With r2SCAN, we obtain for trigonal AlGa5N5As (P3m1, no. 156) (under an applied pressure of 3 GPa) a calculated band gap of 0.00 eV. With sX-LDA, we obtain for ScPb2TaO6 (P4/mbm) (-1% uniaxial strain along [100]) a calculated band gap of 2.36 eV. With LDA, we obtain for an ultrathin sheet of InGa2TeSe2 (in-plane uniaxial ε = +3%, ⊥ shortest lattice translation) a calculated band gap of 0.99 eV. Calculations on orthorhombic Ca4ZnTe4S (Immm, no. 71) with GW (G0W0 from r2SCAN) yield a calculated band gap of 1.87 eV. With PBE0, we obtain for BaSc4O7 (Pmn21) (on the lattice of BaGa4O7) a calculated band gap of 6.32 eV. With OFR2, we obtain for rhombohedral Sc8HfP6 (R-3, no. 148) (under an applied pressure of 1.5 GPa) a calculated band gap of 0.00 eV. Calculations on orthorhombic C6H18AlCl3N2 (Pnma, no. 62) (+2% [100] uniaxial strain, lateral dimensions fixed) with optB88-vdW yield a calculated band gap of 6.35 eV. With r2SCAN, we obtain for tetragonal Ga2Se2Te (I41md, no. 109) (biaxial ε_∥ = -0.75%, (001) plane) a calculated band gap of 2.07 eV. Calculations on Mo3S4Se2 (Cm) (at 6 GPa) with evGW0@PBEsol yield a calculated band gap of 0.86 eV. Calculations on tetragonal SnTe3 (P4/nmm, no. 129) (initial space group P4/nmm) with r2SCAN+rVV10 yield a calculated band gap of 0.00 eV. Calculations on rhombohedral PbZnTe2 (R3m, no. 160) with GW (G0W0 from r2SCAN) yield a calculated band gap of 1.25 eV. With MS-PBEl, we obtain for TiMoN2 (Pmm2) a calculated band gap of 0.00 eV. With HSE06+D3, we obtain for triclinic AlS2 (P-1, no. 2) a calculated band gap of 2.51 eV. With LDA, we obtain for tetragonal carbon diselenide (P42/mnm, no. 136) (initial space group P42/mnm) (remark: doubtful: it relaxed to a cell whose proportions differ from the given one's by over 8%) a calculated band gap of 1.87 eV. Calculations on triclinic InGaV2O8 (P-1, no. 2) with M05-2X yield a calculated band gap of 6.71 eV. Calculations on Si2GeSn (Pmm2) (+4.5% biaxial strain in the (001) plane, other dimensions held) with B3PW91 (remark: doubtful) yield a calculated band gap of 0.86 eV. Calculations on chalcopyrite AGSe ([001], [110] shear strain component = +3.38%) with HSE06 yield a calculated band gap of 1.44 eV. Experimentally, unstrained AgGaSe2 (I-42d) has a band gap of 1.8 eV (powder, optical band gap). Calculations on tetragonal Mg2ZrRh4Ge (P4/mmm, no. 123) with HSE06 yield a calculated band gap of 0.00 eV. Calculations on Ru3Ni5 (Cmmm) (on the lattice of Fe3Ni5) with PBEsol yield a calculated band gap of 0.00 eV. With r2SCAN, we obtain for tetragonal Ti6ScInN2 (P4/mmm, no. 123) a calculated band gap of 0.00 eV. With HSE06, we obtain for monoclinic manganese pyroarsenate (C2/m, no. 12) (alternating spin-up and spin-down (100) planes) a calculated band gap of 3.09 eV. With r2SCANh, we obtain for HfTiPt2S8 (P2/m) a calculated band gap of 1.21 eV. With HSEsol, we obtain for A15 Ti3Ir (Pm-3n) (-1% uniaxial strain along [001]) a calculated band gap of 0.00 eV. In experiments on unstrained Ti3Ir (A15, Pm-3n), the band gap is 0 eV (a metal, no gap). Calculations on tetragonal InAl4P4As (I-4, no. 82) with RS-DDH yield a calculated band gap of 2.27 eV.